Cs2PtAs2 (Cmcm, No. 63); HSE06 hybrid DFT; computed smallest direct gap 1.78 eV; computed band gap with SOC 1.52 eV
Sr2OCl2 (Ibam, No. 72); HSE06 hybrid DFT; computed smallest direct gap 5.00 eV
Sm2MgSe4 (Fd-3m, No. 227); HSE06 hybrid DFT (remark: 4f levels left out); computed smallest direct gap 1.93 eV; computed band gap with SOC 1.79 eV
Ge3P4 (P-43m, No. 215); r2SCAN meta-GGA; computed smallest direct gap 0.46 eV
SrSiN2 (P2_1/c, No. 14); HSE06 hybrid DFT; computed smallest direct gap 4.33 eV; computed band gap with SOC 4.19 eV; density 4.34 g/cc; E_compound − E_competing phases -86 meV atom⁻¹ [measured: optical gap 4.2 eV (roughly, at an unstated temperature)]
PSe (P2_1/c, No. 14); HSE06 hybrid DFT; computed smallest direct gap 2.97 eV; computed band gap with SOC 2.89 eV
K2Ti2O5 (C2/m); HSE06 hybrid DFT; computed smallest direct gap 5.05 eV
YInTe2 (R-3m, No. 166); HSE06 hybrid DFT; computed smallest direct gap 1.26 eV; computed band gap with SOC 0.18 eV
In2Ga3P3S3 (Pmm2); HSE06 hybrid DFT; computed smallest direct gap 2.16 eV; computed band gap with SOC 2.16 eV
chalcopyrite BeSnP2; HSE06 hybrid DFT; computed smallest direct gap 1.76 eV; computed band gap with SOC 1.61 eV
alpha-HC(NH2)2SnI3 (Amm2); HSE06 hybrid DFT; computed smallest direct gap 0.80 eV; computed band gap with SOC 0.46 eV
Mg2SnGeN4 (Pc); HSE06 hybrid DFT; computed smallest direct gap 3.10 eV; computed band gap with SOC 3.10 eV; density 4.82 g/cc; E_compound − E_competing phases 6 meV atom⁻¹